Computed values

compound & experiment & theory & volume per atom [A^3/atom] \\
\hline
cubic potassium hexabromoplatinate(IV) & volume 30.80 Å³/atom (diffraction) & PBE & 32.8 \\